Computed values

DFT-r2SCAN gives Co [#225] an elastic-constant Debye temperature T_D of 508.5 K. When it is measured, the Debye temperature is 410 K (cubic). DFT-PBE gives AlGaN2 [#156] an elastic-constant Debye temperature T_D of 726.2 K. DFT-r2SCAN gives PdAl [R-3m] (on the lattice of AuAl) an elastic-constant Debye temperature T_D of 267.1 K. PET-OMat-S (machine-learned potential) gives In2GaPSb2 [Imm2] an elastic-constant Debye temperature T_D of 228.8 K. GFN1-xTB (tight binding) predicts that GeSi4 [#12] has an elastic-constant Debye temperature T_D of 470.5 K. r2SCAN+rVV10 gives Ga2AlP2Sb [P3m1] an elastic-constant Debye temperature T_D of 380.6 K. DFT-PBE predicts that Mg5HgSe2Te4 [P3m1] has an elastic-constant Debye temperature T_D of 184.0 K. DFT-PBEsol predicts that GaAlAs2 [P3m1] has an elastic-constant Debye temperature T_D of 348.6 K. DFT (LDA) gives MgCuS2 [#115] an elastic-constant Debye temperature T_D of 204.7 K. BLYP gives wurtzite AlP [#186] an elastic-constant Debye temperature T_D of 554.2 K. In the lab, AlP (F-43m) shows a Debye temperature of 687 K (300 K). DFT-PBEsol gives BiLi [#123] an elastic-constant Debye temperature T_D of 161.9 K. When it is measured, the Debye temperature is 133 K (calorimetric, T^3 term of low-temperature heat capacity in 1 kOe). DFT-PBE gives Ga3As2Sb [#44] (remark: doubtful) an elastic-constant Debye temperature T_D of 292.3 K. rigid-ion Morse (force field) gives MgO an elastic-constant Debye temperature T_D of 836.1 K. Measurements on it find a Debye temperature of 946 K (periclase, single crystal). DFT-r2SCAN gives GaSc3N4 [#47] an elastic-constant Debye temperature T_D of 804.9 K. PET-OMat-S (machine-learned potential) predicts that AlGaInAs3 [#44] has an elastic-constant Debye temperature T_D of 295.2 K. DFT-r2SCAN gives wurtzite AlAs [P63mc] an elastic-constant Debye temperature T_D of 400.9 K. Experimentally, AlAs (F-43m) has a Debye temperature of 416 K (single crystal).